Simulation summary

When VSe2I2 [C2/m] is calculated with HSE06 hybrid DFT, the calculated band gap is 1.9 eV. When cubic K2TeBr6 [Fm-3m] is calculated with DD-RSH-CAM with spin-orbit coupling, the calculated band gap is 3.1 eV. As measured, K2TeBr6 (P21/c) has an optical gap of 2.17 eV (optical). We ran HSE06+D3 on Tl₂ZnSe₄ [Fd3̄m, #227] and found that its calculated band gap is 0.0 eV. When Li₂Gd₃Mg₁₃Ru₂ [Pmmm, #47] is calculated with r2SCAN meta-GGA, the calculated band gap is 0.0 eV. When triple perovskite Ba₃CoNb₂O₉ is calculated with r2SCAN+U, the calculated band gap is 2.5 eV. When Ca₃AsCl₃ [Pm3̄m, #221] is calculated with HSE06 hybrid DFT, the calculated band gap is 2.7 eV. When AgP2 [P21/c] is calculated with HSE06 hybrid DFT, the calculated band gap is 1.2 eV. We ran HSE06 hybrid DFT on WMo₃O₁₂ [Pm, #6] and found that its calculated band gap is 0.0 eV. When MgBeI4 [P-42c] is calculated with HSE06 hybrid DFT, the calculated band gap is 4.6 eV. We ran HSE06 hybrid DFT on Sm₄Fe₃TiO₁₂ [P1̄, #2] (remark: 4f levels left out) and found that its calculated band gap is 1.7 eV. When KRaCl₃ [Cmcm, #63] is calculated with HSE06 hybrid DFT, the calculated band gap is 6.2 eV. When Na₂PdAs₂ [Cmcm, #63] is calculated with HSE06 hybrid DFT, the calculated band gap is 0.8 eV. When BiMgF₇ [Imma, #74] is calculated with r2SCAN meta-GGA, the calculated band gap is 2.8 eV. When RbYS₂ [P4/nmm, #129] is calculated with HSE06 hybrid DFT, the calculated band gap is 1.2 eV. Experiment gives RbYS2 (R-3m) a band gap of 4.04 eV (doped, band edge in photoluminescence excitation). We ran HSE06 hybrid DFT on Li₂BaSb₂ [I4/mmm, #139] and found that its calculated band gap is 0.3 eV. When NbSBr [I4̄m2, #119] is calculated with HSE06 hybrid DFT, the calculated band gap is 0.7 eV. When CsCaBi [P4/nmm] (start: r²SCAN) is calculated with GW (G0W0@r2SCAN), the calculated band gap is 2.1 eV. We ran r2SCAN meta-GGA on Sr(N3)2 [Fddd] and found that its calculated band gap is 4.1 eV. When KCuSe [P6̄m2, #187] is calculated with HSE06 hybrid DFT, the calculated band gap is 1.3 eV. We ran r2SCANh on Na₃AlP₂ [Ibam, #72] and found that its calculated band gap is 2.4 eV. We ran r2SCAN+rVV10 on TlCl₃ [C2/m, #12] and found that its calculated band gap is 2.5 eV. When SrB₂O₃F₂ [P321, #150] is calculated with HSE06 hybrid DFT, the calculated band gap is 9.0 eV. When Ca(OH)₂·H₂O [Pmc2₁, #26] is calculated with r2SCAN+D3, the calculated band gap is 5.4 eV. When TlZn₂InF₆ [Fm3̄m, #225] is calculated with PBE0, the calculated band gap is 4.6 eV.